{"formula": "bromide of Millon's base", "sg": "R3m", "case": "P = 4 GPa", "xc": "PET-OMat-S+D3(BJ) (machine-learned potential)", "lowest optical phonon at the zone centre (negative if imaginary) [cm⁻¹]": 21.31}
{"formula": "PtAuNi2Si2", "sg": "P3m1", "case": "-1.5% biaxial strain in the (0001) plane", "xc": "LDA", "density of states within about 0.2 eV of the Fermi level [states/eV per atom]": 0.390, "energy relative to the unstrained cell [meV/atom]": 4.370, "mean in-plane stress, positive in tension [GPa]": -3.274}
{"formula": "GaCdInO4", "sg": "R3m", "xc": "r2SCAN", "calculated smallest direct gap [eV]": 1.230}
{"formula": "TiMg2SiO6", "sg": "R3", "case": "(10-10)-plane biaxial strain: +0.8%", "xc": "LDA", "electron effective mass [m_e]": 2.03}
{"formula": "Ba2ZrTiO6", "sg": "Fm-3m", "case": "started as Fm-3m", "xc": "HSEsol", "calculated smallest direct gap [eV]": 3.794}
{"formula": "WSSe", "case": "isolated sheet", "xc": "LDA", "remark": "doubtful", "ionization potential [eV]": 6.03}
{"formula": "GeSiO4", "sg": "C2", "case": "[001] axis strained by -1.5%, remaining dimensions unchanged", "xc": "PET-OMat-S (machine-learned potential)", "energy relative to the unstrained cell [meV/atom]": 0.931, "uniaxial stress, positive in tension [GPa]": -1.190}
{"formula": "mercuric phosphide", "sg": "Pn-3m", "xc": "MACE-MPA-0 (machine-learned potential)", "formation energy [eV/atom]": 0.45}
{"formula": "α-sodium vanadium trioxide", "xc": "PBEsol", "volume [Å³/atom]": 14.1, "experiment": "NaVO3 (Cc): volume 13.74 Å³/atom (diffraction)"}
{"formula": "ZnCd5Te6", "sg": "P3m1", "case": "(11-20)-plane biaxial strain: +0.75%", "xc": "LDA", "lattice constant a [Å]": 4.496, "lattice constant c [Å]": 22.34, "density [g/cm³]": 5.958, "mean distance to the nearest neighbour [Å]": 2.741, "shortest distance from Zn to its first shell of neighbours [Å]": 2.625, "longest distance from Zn to its first shell of neighbours [Å]": 2.707}
{"formula": "15R-carborundum", "case": "(0001)-plane biaxial strain: +2.4%", "xc": "PBE", "electron effective mass [m_e]": 0.34, "experiment": "unstrained SiC (15R, R3m): electron mass 1 m_e"}
{"formula": "SrBaZr2O6", "sg": "P4/mmm", "xc": "HSE06@PBE", "calculated band gap [eV]": 5.06}